Computed values

Crystal; Symmetry; Functional; Volume [Å³ per atom]; experimental value
double perovskite Sr2YSbO6; -; r²SCAN; 14.1; -
tetragonal Cs2HgF4 (cesium mercury fluoride); I4/mmm, #139; r²SCAN; 22.4; -
tetragonal RbNa2CoO4 (rubidium sodium cobalt oxide); I-42m, #121; PBE; 16.1; -
tetragonal BeGa2Te4 (beryllium gallium telluride); I-4, #82; r²SCAN; 28.9; -
tetragonal Sr2InTcO6 (strontium indium technetium oxide); P4/m, #83; r²SCAN; 13.1; -
double perovskite strontium copper tellurate; -; PBE; 13.1; volume = 12.49 Å³/atom (diffraction)
monoclinic Rb2WO4 (rubidium tungstate); C2/m, #12; r²SCAN+rVV10; 19.8; volume = 20.38 Å³/atom (diffraction)
rhombohedral NaTlO2 (sodium thallium oxide); R-3m, #166; r²SCAN+rVV10; 13.2; -
MgHfNi2H6; Amm2; r²SCAN; 7.7; -
triclinic CuAs2P2Br; P-1, #2; r²SCAN; 23.0; -
orthorhombic BaCu3O4 (barium copper oxide); Cmmm, #65; r²SCAN+rVV10; 14.7; volume = 14.97 Å³/atom (diffraction)
orthorhombic Ta2BC; Cmcm, #63; r²SCAN; 11.3; -
corundum-type manganese(III) oxide; -; r²SCAN+U; 10.3; Mn2O3 (Ia-3): volume = 10.44 Å³/atom (diffraction)
orthorhombic Tc2CoB2 (technetium cobalt boride); Immm, #71; r²SCAN; 9.7; -
K2AuCrF6; I4/mmm; r²SCAN+U; 16.5; -
orthorhombic MnThTa2O6 (manganese thorium tantalum oxide); Imm2, #44; r²SCAN+U; 12.9; -